Q: What does HSE06@PBE give for Li2SrSnS4 (space group I-42m) (-1.2% uniaxial strain along [100])?
A: The calculated lowest direct bandgap is 3.557 eV.
In the lab, unstrained Li2SrSnS4 (I-42m) shows an optical gap of 3.1 eV (at an unstated temperature, from the absorption edge).